Computed values

vacancy-ordered double perovskite K2PtBr6, (001) plane strained biaxially by +3% | SevenNet-l3i5 (machine-learned potential) | volume 33 Å^3/atom [experimental value: unstrained K2PtBr6 (Fm-3m): volume = 30.80 Å³/atom (diffraction)]
Ni4Cd3Ge3 [P2/m], at 20 GPa | DFT (PBEsol) | volume 14 Å^3/atom